Task: estimate the PBE0 result for tetragonal CuAgAl2Te4 in I-4.
Answer: average volume per atom 29.1 A^3/atom

Q: What does DFT (LDA) give for monoclinic ordered ZnGeTe0.5Se0.5 in Pm?
A: The average volume per atom is 20.2 A^3/atom.

Q: What does DFT-PBEsol give for Hf4C2SiGe in P-6m2?
A: The average volume per atom is 15.3 A^3/atom.

Q: What does DFT-r2SCAN give for triclinic Cs2AuCuSeS in P1?
A: The average volume per atom is 37.0 A^3/atom.

Q: What does DFT-r2SCAN give for BiSb3Te6 in Imm2?
A: The average volume per atom is 32.5 A^3/atom.

Task: estimate the DFT-HSE06 result for monoclinic BiVO4 in C2.
Answer: average volume per atom 16.6 A^3/atom
Experiment gives BiVO4 (Pbcn) a volume of 13.44 Å³/atom (diffraction).

Task: estimate the SCAN+rVV10 result for monoclinic ordered Mg0.5Hg0.25Zn0.25Se0.5S0.5 in C2.
Answer: average volume per atom 23.8 A^3/atom

Q: What does r2SCAN+SOC give for tetragonal Mg3RhCu2 in P4/mmm?
A: The average volume per atom is 15.0 A^3/atom.

Task: estimate the DFT-PBEsol result for hexagonal Cu3Sn2Bi in P6_3/mmc.
Answer: average volume per atom 19.2 A^3/atom

Task: estimate the DFT-PBEsol result for Ta2MoCo in P4/mmm.
Answer: average volume per atom 15.1 A^3/atom

Q: What does MACE-MPA-0 (machine-learned potential) give for rock-salt CdTe?
A: The average volume per atom is 29.0 A^3/atom.
When CdTe (F-43m) is measured, the volume is 34.01 Å³/atom (diffraction).

Q: What does DFT (LDA) give for H2MgHgO2F2 in Pm?
A: The average volume per atom is 10.0 A^3/atom.

Q: What does DFT-PBEsol give for orthorhombic AgCu6Ge in Amm2?
A: The average volume per atom is 12.5 A^3/atom.

Task: estimate the SevenNet-0 (machine-learned potential) result for orthorhombic ordered CdSe0.125Te0.875 in Pmm2.
Answer: average volume per atom 35.6 A^3/atom

Q: What does DFT-PBEsol give for Ag2Zn2InGaS6 in P1 (remark: doubtful: it relaxed to a cell whose proportions differ from the given one's by over 8%)?
A: The average volume per atom is 21.3 A^3/atom.

Q: What does DFT-PBEsol give for hexagonal Na3Ba3AsSb2 in P-62m?
A: The average volume per atom is 32.8 A^3/atom.

Q: What does DFT-r2SCAN give for K2CuIrH6 in P-3m1?
A: The average volume per atom is 13.8 A^3/atom.

Q: What does DFT-PBEsol give for monoclinic Al2Se3 in Cm (remark: doubtful: it relaxed to a cell whose proportions differ from the given one's by over 8%)?
A: The average volume per atom is 24.6 A^3/atom.
When Al2Se3 (Cc) is measured, the volume is 24.63 Å³/atom (diffraction).

Task: estimate the WC result for cubic Y3GeC in Pm-3m.
Answer: average volume per atom 21.6 A^3/atom

Q: What does DFT-HSE06 give for H2MnOCl2 in Pnma?
A: The average volume per atom is 16.5 A^3/atom.
In the lab, it shows a volume of 16.01 Å³/atom (298 K, diffraction).

Task: estimate the r2SCAN+rVV10 result for monoclinic WTiO4 in P2_1.
Answer: average volume per atom 9.8 A^3/atom

Task: estimate the DFT-r2SCAN result for tetragonal Sc4ZrRh5 in P4/mmm.
Answer: average volume per atom 16.8 A^3/atom

Task: estimate the MACE-MPA-0 (machine-learned potential) result for InSbSe2 in R-3m.
Answer: average volume per atom 28.5 A^3/atom

Q: What does PET-OMat-S (machine-learned potential) give for Y2CoAuC in Cmmm?
A: The average volume per atom is 18.2 A^3/atom.